formula	space group	case	theory	result	experiment
PbSb	P4/mmm	-	MACE-MPA-0 (machine-learned potential)	formation energy 0.11 eV/atom	-
ordered VS1.5Se0.5	-	two-dimensional (2D) nanosheet, biaxially strained in plane by +1%	HSEsol	magnetic moment 0.33 μB/atom	-
ordered Ga0.75Al0.25As	P3m1	-	PET-OMAD-S+D3(BJ) (machine-learned potential)	shear modulus (Hill average) 36.13 GPa; Young's modulus (Hill average) 92.01 GPa; elastic constant C11 120.3 GPa; elastic constant C12 50.20 GPa; elastic constant C13 29.93 GPa; elastic constant C33 148.4 GPa	-
Pt3Co2Ni	Cmmm	-	PBEsol	volume 12.9 Å³/atom	-
V2InC	P63/mmc	-	SevenNet-l3i5 (machine-learned potential)	volume 13.5 Å³/atom	-
MoReS2Te2	Imm2	under biaxial strain of -1% in the (001) plane	PBEsol	longest distance from Mo to its first shell of neighbours 2.341 Å; strain normal to the (001) plane 1.000 %	-
cotunnite HfO2	Pnma	-1% biaxial strain in the (010) plane	HSE06@PBE	calculated smallest direct gap 5.348 eV	unstrained HfO2 (monoclinic, P21/c): smallest direct gap = 5.61 eV (powder, 300 K, diffuse reflectance)
LiAgCl2	R-3m	-	r2SCAN	calculated smallest direct gap 3.573 eV	-
GdBi2O4I	P4/mmm	at 4 GPa	PBEsol	magnetic moment 0.88 μB/atom	-
CoCu	P2/m	-	PBEsol	magnetic moment 0.76 μB/atom	-
CdZnS2	P3m1	-	PET-OMAD-S (machine-learned potential)	volume 21.9 Å³/atom	-
CeNi4Al	Cmmm	-	PBE	density 7.704 g/cm³; mean distance to the nearest neighbour 2.515 Å; lattice constant a 5.064 Å; lattice constant b 8.384 Å; lattice constant c 4.081 Å; mean distance from the Al site to its 8 nearest neighbours 2.470 Å	-